Simulation summary

Compound & Symmetry & Case & Theory & V/N [Å³ per atom] & expt. \\
\hline
ordered CdIn$_{0.5}$Al$_{1.5}$O$_{4}$ & Cm, #8 & - & MACE-MPA-0 (machine-learned potential) & 12 & - \\
ordered Ge$_{0.9}$Si$_{0.1}$ & R3m, #160 & uniaxial strain ∥ [11-20]: +2% & MACE-MPA-0 (machine-learned potential) & 23 & - \\
Y$_{2}$AsPSe$_{8}$ & I-4m2, #119 & - & DFT (PBEsol) & 28 & - \\
HfTiZr2O8 & C222 & - & MACE-MPA-0 (machine-learned potential) & 14 & - \\
Au$_{3}$Sb$_{2}$Sn & Cmmm, #65 & - & DFT (PBEsol) & 22 & - \\
PbHg$_{2}$ZnTe$_{4}$ & Pmm2, #25 & (001) in-plane biaxial strain of +1% & DFT (PBE) & 38 & - \\
eta-AuSn$_{4}$ & Ccce, #68 & - & MACE-MPA-0 (machine-learned potential) & 26 & AuSn4 (Aea2): volume = 24.84 Å³/atom (diffraction) \\
GeSiC2 & I-42d & - & DFT (PBE) & 11 & - \\
SbTaC$_{2}$ & P6$_{3}$mc, #186 & - & PET-OMat-S (machine-learned potential) & 21 & - \\
siderite (FeCO3) & R-3c & +1.5% uniaxial strain along [1-100] & PET-OMat-S (machine-learned potential) & 10 & unstrained FeCO3 (R-3c): volume = 9.75 Å³/atom (diffraction) \\
ordered ZnSe$_{0.5}$Te$_{0.5}$ & P3m1, #156 & - & r2SCAN meta-GGA & 25 & - \\
Pd$_{2}$NiPtGe$_{4}$ & Pm, #6 & (001) in-plane biaxial strain of -1.6% & SevenNet-0 (machine-learned potential) & 16 & - \\
Ta$_{6}$CN$_{2}$ & C2/m, #12 & (001) in-plane biaxial strain of -1.2% & DFT (PBEsol) & 13 & - \\
ordered Mg$_{0.125}$Zn$_{0.875}$O & R3m, #160 & (10-10) in-plane biaxial strain of -1.5% & PET-OMAD-S (machine-learned potential) & 12 & - \\
AuInO$_{2}$ & P4/mmm, #123 & - & DFT-LDA & 14 & - \\
NaMoSO & R3m & - & r²SCAN+D3(BJ)-ATM & 13 & - \\